Relaxed structures from a DFT study of interstitial Pt in C (Fd-3m)

They can include metastable forms and reference structures, such as a clean host or a free molecule. Learned potentials proposed many of the starting structures, and made any amorphous part.

A periodic cell (C128Pt, charge -2), relaxed in r2SCAN with forces of up to 0.92 eV/Å left:
129
Lattice="7.1195 -7.1195 0 7.1195 0 7.1195 0 -7.1195 7.1195" pbc="T T T"
C 1.335 -0.428 1.243
C 3.116 -2.236 1.319
C 6.692 -5.832 1.367
C 4.889 -4.028 1.36
C 7.455 -8.49 2.125
C 5.736 -6.717 2.237
C 2.2 -3.111 2.203
C 3.982 -4.892 2.258
C 3.216 -0.385 2.916
C 1.274 -2.195 2.961
C 6.48 -7.683 3.111
C 4.869 -5.797 3.129
C 6.687 -4.054 3.14
C 3.085 -3.979 3.136
C 4.878 -2.235 3.134
C 9.102 -8.088 3.299
C 8.368 -6.841 3.532
C 7.556 -10.226 4.003
C 5.689 -8.554 4.017
C 3.985 -6.694 4.018
C 2.209 -4.889 4.015
C 5.754 -4.912 4.025
C 3.948 -3.076 4.047
C 7.156 -6.897 4.088
C 4.858 -7.607 4.909
C 3.105 -5.792 4.895
C 6.598 -5.837 4.908
C 10.294 -5.765 4.933
C 1.332 -3.995 4.904
C 4.874 -4.005 4.894
C 8.466 -4.049 4.878
C 6.672 -2.251 4.896
C 4.884 -0.467 4.903
C 6.61 -9.427 4.95
Pt 8.626 -7.86 5.043
C 3.108 -2.232 5.04
C 7.559 -12.021 5.786
C 5.747 -10.301 5.802
C 9.343 -10.262 5.843
C 3.984 -8.486 5.791
C 11.137 -8.471 5.845
C 2.218 -6.686 5.777
C 5.752 -6.715 5.816
C 7.577 -4.957 5.766
C 4 -4.906 5.783
C 5.78 -3.136 5.787
C 9.556 -6.502 6.008
C 7.35 -8.722 6.055
C 6.668 -11.168 6.711
C 4.88 -9.376 6.691
C 3.116 -7.58 6.659
C 6.632 -7.631 6.744
C 1.335 -5.787 6.658
C 4.905 -5.814 6.657
C 8.492 -5.78 6.723
C 12.029 -5.806 6.706
C 3.11 -4.022 6.679
C 6.686 -4.045 6.651
C 10.235 -4.022 6.688
C 8.449 -2.252 6.661
C 4.905 -2.234 6.688
C 6.664 -0.462 6.664
C 8.406 -9.445 6.796
C 10.297 -7.542 6.77
C 7.558 -13.802 7.532
C 9.365 -12.013 7.535
C 2.218 -8.47 7.535
C 4.045 -6.682 7.515
C 7.551 -3.143 7.546
C 5.79 -12.05 7.6
C 3.996 -10.255 7.573
C 11.128 -10.249 7.571
C 5.757 -8.481 7.61
C 9.344 -8.479 7.615
C 12.888 -8.475 7.558
C 7.568 -6.704 7.581
C 11.157 -6.691 7.636
C 5.798 -4.921 7.552
C 9.328 -4.881 7.607
C 7.56 -10.314 7.651
C 3.215 -5.737 8.323
C 4.911 -7.589 8.447
C 4.917 -4.017 8.446
C 6.628 -2.253 8.406
C 8.458 -11.165 8.481
C 6.662 -9.386 8.501
C 10.233 -9.365 8.476
C 8.452 -7.587 8.482
C 12.01 -7.582 8.477
C 6.686 -5.807 8.457
C 10.231 -5.787 8.493
C 8.449 -4.006 8.463
C 9.524 -13.683 9.111
C 11.167 -12.011 9.316
C 12.894 -10.259 9.338
C 4.043 -8.464 9.3
C 5.794 -6.694 9.345
C 7.616 -12.055 9.356
C 5.775 -10.27 9.382
C 9.353 -10.258 9.361
C 7.558 -8.482 9.37
C 11.111 -8.485 9.363
C 9.336 -6.688 9.368
C 7.561 -4.905 9.35
C 8.738 -12.806 10.057
C 10.28 -11.118 10.24
C 8.454 -9.373 10.247
C 11.976 -9.402 10.249
C 6.672 -7.585 10.247
C 10.224 -7.586 10.248
C 4.915 -5.796 10.231
C 8.448 -5.792 10.248
C 6.676 -4.017 10.239
C 11.139 -13.807 11.106
C 9.437 -11.989 11.11
C 12.906 -12.028 11.127
C 7.566 -10.269 11.134
C 11.124 -10.263 11.129
C 5.775 -8.474 11.136
C 9.336 -8.48 11.134
C 7.558 -6.688 11.132
C 12.015 -11.155 12.034
C 10.225 -9.376 12.019
C 8.448 -7.583 12.016
C 6.671 -5.798 12.02
C 12.896 -13.812 12.907
C 11.158 -12.014 12.915
C 9.338 -10.269 12.903
C 7.555 -8.476 12.9

A periodic cell (C128Pt, charge -2, net moment 2 μB), relaxed in r2SCAN with forces of up to 0.57 eV/Å left:
129
Lattice="7.1195 -7.1195 0 7.1195 0 7.1195 0 -7.1195 7.1195" pbc="T T T"
C 1.341 -0.419 1.244
C 3.116 -2.234 1.315
C 6.692 -5.829 1.367
C 4.886 -4.028 1.359
C 7.467 -8.484 2.134
C 5.748 -6.714 2.245
C 2.207 -3.111 2.199
C 3.983 -4.895 2.256
C 3.229 -0.357 2.888
C 1.294 -2.186 2.96
C 6.497 -7.677 3.133
C 4.872 -5.798 3.131
C 6.687 -4.052 3.138
C 3.086 -3.983 3.134
C 4.873 -2.232 3.133
C 9.143 -8.046 3.281
C 8.357 -6.833 3.488
C 7.567 -10.219 4.015
C 5.691 -8.548 4.024
C 3.986 -6.694 4.02
C 2.21 -4.891 4.017
C 5.76 -4.916 4.027
C 3.949 -3.082 4.046
C 7.192 -6.902 4.14
C 4.859 -7.604 4.913
C 3.106 -5.792 4.896
C 6.607 -5.842 4.922
C 10.276 -5.774 4.909
C 1.334 -4 4.912
C 4.877 -4.007 4.895
C 8.464 -4.044 4.876
C 6.67 -2.249 4.895
C 4.88 -0.467 4.897
C 6.604 -9.422 4.959
Pt 8.658 -8.02 5.015
C 3.128 -2.265 5.062
C 7.556 -12.022 5.789
C 5.742 -10.303 5.807
C 3.982 -8.485 5.793
C 11.142 -8.479 5.845
C 2.218 -6.685 5.778
C 5.75 -6.711 5.82
C 7.574 -4.953 5.765
C 4 -4.906 5.786
C 5.782 -3.134 5.787
C 9.346 -10.28 5.863
C 9.506 -6.551 5.943
C 7.317 -8.714 6.098
C 6.664 -11.169 6.715
C 4.876 -9.377 6.693
C 3.115 -7.578 6.657
C 1.336 -5.784 6.659
C 4.905 -5.808 6.66
C 8.479 -5.797 6.702
C 12.021 -5.808 6.702
C 3.113 -4.028 6.687
C 6.687 -4.04 6.652
C 10.233 -4.026 6.682
C 8.451 -2.25 6.659
C 4.91 -2.233 6.693
C 6.665 -0.46 6.665
C 8.396 -9.445 6.812
C 6.614 -7.625 6.758
C 10.284 -7.55 6.758
C 7.56 -13.8 7.533
C 9.365 -12.01 7.535
C 2.217 -8.468 7.531
C 4.044 -6.676 7.512
C 7.554 -3.14 7.545
C 5.785 -12.052 7.599
C 3.992 -10.258 7.57
C 11.13 -10.247 7.576
C 5.748 -8.478 7.618
C 9.338 -8.481 7.621
C 12.892 -8.472 7.562
C 7.564 -6.707 7.582
C 11.146 -6.692 7.626
C 5.798 -4.917 7.554
C 9.332 -4.895 7.592
C 7.555 -10.315 7.661
C 3.218 -5.727 8.317
C 4.908 -7.584 8.448
C 4.922 -4.011 8.449
C 6.638 -2.248 8.414
C 8.455 -11.161 8.483
C 6.656 -9.384 8.508
C 10.234 -9.362 8.48
C 8.449 -7.587 8.485
C 12.011 -7.581 8.477
C 6.688 -5.802 8.457
C 10.229 -5.791 8.488
C 8.452 -4.011 8.454
C 9.531 -13.667 9.099
C 11.167 -12.003 9.316
C 12.901 -10.252 9.342
C 4.043 -8.462 9.292
C 5.794 -6.688 9.344
C 7.61 -12.044 9.35
C 5.77 -10.269 9.385
C 9.351 -10.254 9.362
C 7.554 -8.48 9.372
C 11.114 -8.481 9.365
C 9.334 -6.688 9.367
C 7.564 -4.902 9.35
C 8.732 -12.803 10.044
C 10.279 -11.112 10.239
C 8.452 -9.37 10.249
C 6.67 -7.581 10.247
C 10.224 -7.584 10.25
C 4.919 -5.786 10.23
C 8.448 -5.791 10.248
C 6.684 -4.009 10.242
C 11.98 -9.397 10.253
C 11.138 -13.798 11.096
C 9.424 -11.978 11.103
C 12.91 -12.023 11.128
C 7.563 -10.267 11.132
C 11.123 -10.261 11.129
C 5.772 -8.472 11.134
C 9.335 -8.477 11.135
C 7.556 -6.687 11.133
C 12.008 -11.16 12.033
C 10.225 -9.374 12.02
C 8.448 -7.58 12.016
C 6.67 -5.797 12.021
C 12.892 -13.812 12.906
C 11.143 -12.028 12.911
C 9.335 -10.267 12.901
C 7.555 -8.475 12.899

A periodic cell (C128Pt, charge +4), relaxed in r2SCAN with forces of up to 0.47 eV/Å left:
129
Lattice="7.1195 -7.1195 0 7.1195 0 7.1195 0 -7.1195 7.1195" pbc="T T T"
C 4.908 -4.038 1.343
C 3.141 -2.257 1.343
C 6.699 -5.806 1.351
C 1.381 -0.472 1.356
C 4.019 -4.925 2.229
C 2.246 -3.141 2.229
C 7.618 -8.467 2.266
C 5.816 -6.676 2.265
C 6.695 -7.593 3.136
C 4.901 -5.817 3.122
C 8.476 -5.825 3.13
C 3.129 -4.036 3.117
C 6.698 -4.045 3.113
C 1.346 -2.261 3.119
C 4.917 -2.245 3.115
C 3.151 -0.486 3.134
C 7.564 -10.264 4.009
C 5.795 -8.484 4.018
C 9.312 -8.484 3.995
C 4.02 -6.709 4.014
C 7.574 -6.71 4.015
C 5.815 -4.959 3.981
C 2.239 -4.926 4.01
C 4.011 -3.141 4.012
C 6.769 -2.264 4.841
C 6.677 -9.378 4.902
C 4.909 -7.598 4.903
C 8.441 -7.597 4.902
C 3.13 -5.82 4.897
C 6.694 -5.83 4.898
C 10.27 -5.827 4.91
C 1.312 -4.063 4.894
C 4.908 -4.073 4.864
C 8.5 -4.05 4.897
C 2.955 -2.357 4.882
C 4.623 -1.107 5.531
C 6.012 -3.346 5.562
C 7.58 -12.037 5.792
C 5.792 -10.266 5.793
C 9.252 -10.332 5.8
C 4.023 -8.488 5.793
C 7.551 -8.49 5.796
C 2.25 -6.707 5.793
C 5.795 -6.712 5.79
C 9.313 -6.69 5.787
C 7.618 -4.96 5.771
C 4.016 -4.947 5.797
C 10.568 -8.556 5.856
C 6.676 -11.16 6.684
C 4.909 -9.377 6.683
C 8.407 -9.396 6.701
C 3.139 -7.597 6.682
C 6.677 -7.597 6.684
C 1.356 -5.817 6.675
C 4.907 -5.826 6.678
C 8.466 -5.814 6.687
C 12.038 -5.808 6.67
C 3.056 -4.089 6.682
C 6.747 -4.076 6.66
C 10.26 -4.037 6.682
C 8.5 -2.254 6.679
C 6.77 -0.415 6.684
C 10.078 -7.576 6.779
Pt 5.014 -2.379 6.798
C 5.797 -4.94 7.55
C 7.63 -13.792 7.598
C 9.316 -12.091 7.601
C 5.796 -12.045 7.578
C 4.023 -10.267 7.572
C 7.544 -10.28 7.585
C 2.258 -8.483 7.576
C 5.792 -8.488 7.572
C 9.255 -8.497 7.637
C 4.02 -6.711 7.573
C 7.564 -6.703 7.57
C 11.132 -6.708 7.565
C 9.365 -4.924 7.566
C 7.617 -3.136 7.562
C 10.853 -10.46 7.761
C 13.134 -8.254 7.77
C 8.445 -11.169 8.475
C 6.676 -9.378 8.466
C 10.175 -9.381 8.513
C 4.913 -7.594 8.458
C 8.432 -7.589 8.488
C 12.029 -7.558 8.497
C 3.129 -5.829 8.469
C 6.692 -5.806 8.452
C 10.249 -5.812 8.46
C 4.902 -4.039 8.463
C 8.483 -4.034 8.459
C 6.749 -2.232 8.501
C 4.026 -8.484 9.35
C 7.58 -8.488 9.344
C 5.806 -6.693 9.328
C 9.359 -6.705 9.35
C 7.583 -4.916 9.341
C 9.373 -13.833 9.37
C 7.577 -12.054 9.36
C 11.118 -12.059 9.365
C 5.796 -10.272 9.351
C 9.316 -10.294 9.396
C 12.916 -10.243 9.365
C 11.135 -8.493 9.37
C 8.476 -9.372 10.243
C 6.739 -7.576 10.194
C 10.249 -7.593 10.245
C 4.92 -5.783 10.209
C 8.484 -5.806 10.231
C 6.692 -4.027 10.23
C 10.248 -11.163 10.254
C 12.026 -9.372 10.25
C 5.906 -8.49 11.033
C 11.172 -13.777 11.084
C 9.373 -12.064 11.138
C 12.926 -12.022 11.119
C 7.63 -10.29 11.098
C 11.14 -10.267 11.136
C 9.369 -8.488 11.132
C 7.609 -6.691 11.116
C 5.146 -7.393 11.826
C 12.032 -11.152 12.019
C 10.258 -9.376 12.022
C 8.491 -7.588 12.013
C 6.741 -5.767 12.002
C 13.028 -13.724 12.912
C 11.146 -12.044 12.909
C 9.377 -10.27 12.908
C 7.622 -8.485 12.909

A periodic cell (C128Pt, charge +2), relaxed in r2SCAN with forces of up to 0.79 eV/Å left:
129
Lattice="7.1195 -7.1195 0 7.1195 0 7.1195 0 -7.1195 7.1195" pbc="T T T"
C 6.653 -5.71 1.209
C 4.874 -4.008 1.313
C 3.101 -2.245 1.323
C 1.365 -0.468 1.258
C 5.635 -6.445 1.959
C 0.592 -1.475 2.067
C 3.961 -4.877 2.205
C 2.226 -3.147 2.217
Pt 6.447 -7.622 3.105
C 4.851 -5.747 3.078
C 3.098 -4.014 3.107
C 6.676 -4.012 3.093
C 1.341 -2.261 3.104
C 4.88 -2.241 3.106
C 3.105 -0.448 3.096
C 7.744 -6.369 3.331
C 7.545 -10.27 4.008
C 9.319 -8.456 4.002
C 3.989 -6.703 3.993
C 2.215 -4.913 3.994
C 5.773 -4.91 3.998
C 3.99 -3.127 3.994
C 5.604 -8.741 4.27
C 7.484 -6.756 4.535
C 3.11 -5.801 4.881
C 10.212 -5.816 4.871
C 1.33 -4.026 4.884
C 4.885 -4.016 4.884
C 8.428 -4.039 4.866
C 3.103 -2.234 4.884
C 6.663 -2.243 4.876
C 4.882 -0.463 4.876
C 6.645 -9.458 4.983
C 4.83 -7.617 4.968
C 8.467 -7.648 5.05
C 6.566 -5.788 5.064
C 7.552 -12.032 5.764
C 5.765 -10.31 5.827
C 9.335 -10.249 5.774
C 3.948 -8.493 5.814
C 11.113 -8.465 5.771
C 2.217 -6.694 5.763
C 9.351 -6.697 5.828
C 3.996 -4.911 5.774
C 7.545 -4.896 5.828
C 5.775 -3.128 5.771
C 7.544 -8.537 5.864
C 5.701 -6.707 5.874
C 1.335 -5.795 6.639
C 11.991 -5.795 6.635
C 3.117 -4.011 6.649
C 8.441 -2.252 6.645
C 6.667 -0.457 6.638
C 6.659 -11.145 6.66
C 4.871 -9.379 6.69
C 8.451 -9.38 6.696
C 3.097 -7.587 6.664
C 6.645 -7.604 6.722
C 10.23 -7.579 6.675
C 4.86 -5.803 6.7
C 8.442 -5.802 6.698
C 6.656 -4.013 6.68
C 10.21 -4.03 6.662
C 4.888 -2.236 6.655
C 7.556 -13.798 7.511
C 5.761 -11.987 7.492
C 9.35 -12.016 7.52
C 7.551 -10.24 7.546
C 2.228 -8.483 7.517
C 12.898 -8.457 7.526
C 3.999 -6.694 7.548
C 11.085 -6.677 7.523
C 7.559 -3.148 7.539
C 3.979 -10.255 7.558
C 11.124 -10.242 7.552
C 5.758 -8.486 7.586
C 9.339 -8.47 7.569
C 7.547 -6.698 7.581
C 5.77 -4.912 7.57
C 9.324 -4.911 7.565
C 8.467 -11.084 8.389
C 10.241 -9.349 8.445
C 11.978 -7.547 8.379
C 3.156 -5.793 8.388
C 10.21 -5.795 8.443
C 4.894 -4.016 8.445
C 6.669 -2.259 8.415
C 6.662 -9.364 8.455
C 4.878 -7.585 8.456
C 8.446 -7.585 8.458
C 6.661 -5.804 8.459
C 8.441 -4.026 8.451
C 9.429 -13.804 9.219
C 7.554 -11.925 9.212
C 11.131 -12.026 9.323
C 12.899 -10.265 9.345
C 5.764 -10.249 9.334
C 9.347 -10.23 9.325
C 3.987 -8.475 9.337
C 7.552 -8.473 9.341
C 11.116 -8.457 9.343
C 5.771 -6.695 9.341
C 9.331 -6.691 9.339
C 7.552 -4.916 9.342
C 8.667 -12.741 9.973
C 10.243 -11.126 10.216
C 8.448 -9.359 10.221
C 6.664 -7.584 10.226
C 10.223 -7.582 10.227
C 4.886 -5.803 10.222
C 8.445 -5.803 10.227
C 6.666 -4.031 10.232
C 11.97 -9.421 10.256
C 11.111 -13.812 11.108
C 9.373 -12 11.083
C 12.888 -12.04 11.115
C 7.554 -10.252 11.106
C 11.084 -10.283 11.123
C 5.771 -8.473 11.11
C 9.33 -8.476 11.114
C 7.553 -6.694 11.111
C 11.992 -11.166 12.011
C 10.203 -9.378 12.009
C 8.445 -7.583 11.996
C 6.665 -5.804 11.996
C 12.888 -13.809 12.876
C 11.093 -12.041 12.883
C 9.318 -10.269 12.885
C 7.554 -8.474 12.878

A periodic cell (C128Pt, charge +2, net moment 2 μB), relaxed in r2SCAN with forces of up to 0.53 eV/Å left:
129
Lattice="7.1195 -7.1195 0 7.1195 0 7.1195 0 -7.1195 7.1195" pbc="T T T"
C 6.661 -5.732 1.245
C 1.39 -0.457 1.243
C 4.877 -4.015 1.319
C 3.107 -2.246 1.321
C 5.623 -6.482 2.017
C 0.643 -1.493 2.016
C 3.965 -4.885 2.21
C 2.236 -3.153 2.213
Pt 6.526 -7.727 3.077
C 4.853 -5.763 3.095
C 3.103 -4.018 3.109
C 6.684 -4.022 3.093
C 1.357 -2.263 3.098
C 4.881 -2.242 3.106
C 3.104 -0.437 3.093
C 7.807 -6.453 3.354
C 7.541 -10.26 4.002
C 9.32 -8.449 4.005
C 3.979 -6.698 3.998
C 2.211 -4.91 3.994
C 5.784 -4.924 4.002
C 3.992 -3.127 3.994
C 5.535 -8.704 4.296
C 7.485 -6.757 4.553
C 3.103 -5.797 4.882
C 10.204 -5.815 4.865
C 1.326 -4.019 4.884
C 4.888 -4.019 4.881
C 8.427 -4.041 4.862
C 3.103 -2.232 4.882
C 6.663 -2.243 4.875
C 4.882 -0.46 4.875
C 6.641 -9.428 4.975
C 4.81 -7.598 4.974
C 8.453 -7.66 5.073
C 6.563 -5.803 5.066
C 7.549 -12.027 5.764
C 5.756 -10.302 5.822
C 9.332 -10.243 5.773
C 3.938 -8.491 5.821
C 11.113 -8.463 5.769
C 2.212 -6.691 5.763
C 9.346 -6.698 5.831
C 3.995 -4.908 5.772
C 7.547 -4.901 5.824
C 5.775 -3.129 5.768
C 7.54 -8.537 5.88
C 5.7 -6.7 5.88
C 1.333 -5.789 6.64
C 11.991 -5.796 6.64
C 3.116 -4.006 6.646
C 8.445 -2.253 6.638
C 6.667 -0.455 6.639
C 6.658 -11.145 6.664
C 4.867 -9.377 6.692
C 8.443 -9.381 6.699
C 3.097 -7.581 6.663
C 6.64 -7.603 6.73
C 10.229 -7.581 6.675
C 4.859 -5.8 6.7
C 8.441 -5.803 6.7
C 6.657 -4.016 6.673
C 10.211 -4.031 6.662
C 4.887 -2.235 6.652
C 7.557 -13.8 7.513
C 5.762 -12.003 7.51
C 9.351 -12.009 7.516
C 7.551 -10.239 7.545
C 11.122 -10.237 7.549
C 2.239 -8.483 7.507
C 12.898 -8.457 7.523
C 4.003 -6.687 7.545
C 11.085 -6.677 7.526
C 7.566 -3.155 7.526
C 3.981 -10.259 7.56
C 5.755 -8.485 7.591
C 9.333 -8.469 7.569
C 7.544 -6.696 7.585
C 5.77 -4.908 7.568
C 9.327 -4.913 7.565
C 8.459 -11.08 8.381
C 10.233 -9.347 8.443
C 11.972 -7.55 8.39
C 3.166 -5.784 8.379
C 10.211 -5.797 8.446
C 4.895 -4.008 8.443
C 8.444 -4.029 8.448
C 6.681 -2.263 8.395
C 6.661 -9.366 8.457
C 4.877 -7.582 8.457
C 8.442 -7.583 8.46
C 6.66 -5.799 8.459
C 9.442 -13.777 9.211
C 7.577 -11.924 9.214
C 11.134 -12.019 9.319
C 5.768 -10.254 9.338
C 12.903 -10.255 9.34
C 9.341 -10.228 9.319
C 3.987 -8.472 9.339
C 7.549 -8.472 9.342
C 11.104 -8.454 9.337
C 5.769 -6.691 9.342
C 9.327 -6.689 9.341
C 7.55 -4.912 9.342
C 8.642 -12.731 9.948
C 10.241 -11.123 10.208
C 8.444 -9.359 10.221
C 11.964 -9.395 10.245
C 6.661 -7.581 10.226
C 10.216 -7.579 10.228
C 4.885 -5.797 10.221
C 8.441 -5.8 10.228
C 6.663 -4.023 10.23
C 11.11 -13.807 11.107
C 9.362 -12 11.067
C 12.887 -12.034 11.114
C 7.552 -10.254 11.105
C 11.082 -10.279 11.123
C 5.77 -8.472 11.111
C 9.325 -8.474 11.113
C 7.55 -6.69 11.111
C 11.989 -11.161 12.01
C 10.199 -9.375 12.008
C 8.441 -7.58 11.996
C 6.662 -5.799 11.996
C 12.887 -13.807 12.877
C 11.089 -12.042 12.882
C 9.318 -10.272 12.881
C 7.552 -8.473 12.877

A periodic cell (C128Pt), relaxed in r2SCAN with forces of up to 0.73 eV/Å left:
129
Lattice="7.1195 -7.1195 0 7.1195 0 7.1195 0 -7.1195 7.1195" pbc="T T T"
C 1.338 -0.418 1.226
C 3.118 -2.236 1.312
C 6.69 -5.831 1.366
C 4.886 -4.029 1.361
C 7.461 -8.481 2.127
C 5.741 -6.713 2.242
C 2.212 -3.113 2.201
C 3.982 -4.894 2.256
C 3.232 -0.359 2.879
C 1.284 -2.199 2.97
C 6.489 -7.696 3.12
C 4.867 -5.798 3.13
C 3.086 -3.984 3.137
C 6.684 -4.05 3.14
C 4.875 -2.23 3.133
C 9.121 -8.032 3.255
C 8.356 -6.832 3.495
C 7.568 -10.221 4.027
C 5.691 -8.552 4.027
C 3.985 -6.694 4.02
C 2.212 -4.893 4.019
C 5.748 -4.906 4.021
C 3.946 -3.075 4.04
C 7.179 -6.873 4.104
C 4.859 -7.605 4.912
C 3.107 -5.792 4.897
C 6.598 -5.821 4.91
C 10.277 -5.786 4.908
C 1.339 -4.002 4.917
C 4.87 -4 4.897
C 8.465 -4.044 4.877
C 6.67 -2.249 4.896
C 4.884 -0.468 4.899
C 6.608 -9.419 4.964
Pt 8.63 -7.978 4.979
C 3.114 -2.242 5.061
C 7.557 -12.023 5.791
C 5.748 -10.302 5.819
C 3.985 -8.486 5.793
C 11.141 -8.473 5.847
C 2.219 -6.685 5.777
C 5.755 -6.714 5.816
C 4.001 -4.905 5.785
C 7.573 -4.95 5.761
C 5.78 -3.132 5.786
C 9.346 -10.278 5.865
C 9.48 -6.585 5.947
C 7.362 -8.696 6.101
C 6.666 -11.172 6.719
C 4.876 -9.377 6.696
C 3.118 -7.577 6.656
C 1.336 -5.785 6.657
C 4.911 -5.807 6.657
C 8.464 -5.801 6.706
C 12.021 -5.81 6.706
C 3.117 -4.023 6.687
C 6.684 -4.039 6.653
C 10.232 -4.029 6.683
C 8.45 -2.251 6.657
C 4.908 -2.234 6.693
C 6.663 -0.461 6.662
C 8.403 -9.457 6.829
C 6.623 -7.621 6.762
C 10.283 -7.563 6.769
C 7.555 -13.798 7.526
C 9.366 -12.009 7.534
C 2.219 -8.468 7.527
C 4.049 -6.678 7.509
C 7.555 -3.14 7.543
C 5.784 -12.052 7.603
C 3.994 -10.261 7.572
C 11.132 -10.247 7.577
C 5.753 -8.483 7.617
C 9.335 -8.488 7.632
C 12.889 -8.471 7.559
C 7.562 -6.708 7.592
C 11.141 -6.688 7.629
C 5.801 -4.916 7.554
C 9.339 -4.898 7.593
C 7.552 -10.32 7.666
C 3.224 -5.723 8.313
C 4.914 -7.582 8.443
C 4.924 -4.011 8.449
C 6.636 -2.251 8.408
C 8.46 -11.164 8.485
C 6.658 -9.386 8.51
C 10.236 -9.368 8.484
C 8.45 -7.588 8.492
C 12.005 -7.586 8.476
C 6.686 -5.799 8.462
C 10.228 -5.791 8.491
C 8.449 -4.013 8.452
C 9.532 -13.665 9.088
C 11.172 -12.004 9.316
C 12.901 -10.251 9.342
C 4.048 -8.463 9.286
C 5.797 -6.69 9.346
C 7.61 -12.049 9.354
C 5.77 -10.269 9.384
C 9.352 -10.257 9.366
C 7.555 -8.481 9.376
C 11.112 -8.483 9.367
C 9.334 -6.688 9.371
C 7.566 -4.901 9.353
C 8.741 -12.792 10.052
C 10.284 -11.117 10.239
C 6.672 -7.581 10.25
C 4.922 -5.787 10.228
C 6.685 -4.003 10.241
C 8.453 -9.371 10.252
C 11.98 -9.401 10.253
C 10.224 -7.586 10.252
C 8.449 -5.791 10.251
C 11.143 -13.807 11.097
C 9.431 -11.986 11.107
C 12.914 -12.022 11.13
C 7.563 -10.267 11.134
C 11.125 -10.263 11.133
C 5.775 -8.473 11.134
C 9.336 -8.478 11.136
C 7.558 -6.687 11.134
C 12.01 -11.16 12.034
C 10.226 -9.375 12.02
C 8.449 -7.581 12.017
C 6.672 -5.797 12.022
C 12.893 -13.811 12.906
C 11.144 -12.033 12.923
C 9.338 -10.269 12.901
C 7.555 -8.475 12.898

A periodic cell (C128Pt), relaxed in r2SCAN with forces of up to 0.37 eV/Å left:
129
Lattice="7.1195 -7.1195 0 7.1195 0 7.1195 0 -7.1195 7.1195" pbc="T T T"
C 6.643 -5.751 1.236
C 4.874 -4.019 1.315
C 3.097 -2.243 1.323
C 1.357 -0.465 1.256
C 5.601 -6.538 1.967
C 7.673 -8.57 2.06
C 3.963 -4.89 2.211
C 2.218 -3.138 2.223
C 4.846 -5.779 3.072
C 3.096 -4.016 3.104
C 6.679 -4.031 3.091
C 1.332 -2.248 3.102
C 4.88 -2.248 3.104
C 3.105 -0.445 3.099
Pt 6.579 -7.541 3.187
C 7.91 -6.394 3.4
C 7.534 -10.253 4.001
C 9.324 -8.458 4.018
C 3.977 -6.704 3.991
C 2.207 -4.911 3.992
C 5.785 -4.937 3.991
C 3.993 -3.136 3.993
C 5.553 -8.707 4.189
C 7.598 -6.73 4.607
C 6.621 -9.426 4.947
C 4.813 -7.623 4.944
C 3.101 -5.804 4.876
C 10.218 -5.81 4.874
C 1.319 -4.019 4.878
C 4.891 -4.031 4.876
C 8.433 -4.035 4.868
C 3.107 -2.241 4.88
C 6.661 -2.249 4.875
C 4.882 -0.464 4.875
C 8.518 -7.649 5.114
C 6.59 -5.792 5.071
C 7.546 -12.029 5.762
C 5.762 -10.294 5.809
C 9.33 -10.25 5.769
C 3.944 -8.486 5.807
C 11.114 -8.471 5.772
C 2.208 -6.694 5.762
C 3.995 -4.917 5.766
C 7.54 -4.89 5.832
C 5.773 -3.137 5.769
C 7.544 -8.534 5.86
C 5.708 -6.709 5.855
C 9.38 -6.708 5.857
C 1.326 -5.796 6.639
C 11.989 -5.8 6.641
C 3.112 -4.015 6.643
C 8.437 -2.25 6.649
C 6.659 -0.461 6.642
C 6.652 -11.145 6.657
C 4.867 -9.376 6.682
C 8.44 -9.385 6.694
C 3.092 -7.588 6.662
C 6.644 -7.605 6.713
C 10.242 -7.579 6.685
C 4.863 -5.809 6.689
C 8.449 -5.799 6.704
C 6.66 -4.01 6.683
C 10.209 -4.029 6.663
C 4.887 -2.241 6.652
C 7.548 -13.802 7.515
C 5.765 -12.003 7.505
C 9.346 -12.017 7.517
C 7.547 -10.244 7.542
C 11.117 -10.245 7.547
C 2.223 -8.475 7.519
C 12.884 -8.463 7.531
C 4.001 -6.694 7.54
C 11.082 -6.696 7.524
C 7.546 -3.141 7.544
C 3.979 -10.255 7.557
C 5.756 -8.486 7.58
C 9.335 -8.475 7.566
C 7.545 -6.698 7.578
C 5.768 -4.91 7.564
C 9.323 -4.909 7.572
C 8.451 -11.088 8.384
C 10.228 -9.352 8.444
C 11.955 -7.553 8.377
C 3.161 -5.792 8.381
C 10.211 -5.8 8.444
C 4.894 -4.012 8.444
C 6.666 -2.247 8.418
C 6.658 -9.369 8.452
C 4.877 -7.586 8.453
C 8.441 -7.586 8.454
C 6.659 -5.802 8.455
C 8.438 -4.019 8.453
C 9.429 -13.785 9.221
C 7.565 -11.942 9.218
C 11.131 -12.02 9.319
C 5.765 -10.26 9.334
C 9.339 -10.235 9.319
C 12.887 -10.248 9.344
C 3.985 -8.475 9.338
C 7.547 -8.476 9.337
C 11.105 -8.469 9.334
C 5.768 -6.694 9.337
C 9.325 -6.693 9.338
C 7.546 -4.91 9.34
C 8.7 -12.675 9.965
C 10.25 -11.115 10.219
C 8.441 -9.363 10.219
C 6.66 -7.585 10.223
C 10.216 -7.587 10.221
C 4.885 -5.8 10.219
C 8.438 -5.801 10.224
C 6.657 -4.02 10.226
C 11.941 -9.417 10.262
C 11.111 -13.809 11.108
C 9.393 -11.971 11.074
C 12.885 -12.034 11.112
C 7.55 -10.259 11.105
C 11.079 -10.281 11.103
C 5.769 -8.477 11.109
C 9.322 -8.477 11.111
C 7.547 -6.693 11.11
C 11.988 -11.159 12.006
C 10.199 -9.378 12.004
C 8.438 -7.584 11.995
C 6.659 -5.803 11.995
C 12.885 -13.811 12.878
C 11.098 -12.04 12.883
C 9.315 -10.264 12.885
C 7.547 -8.476 12.88
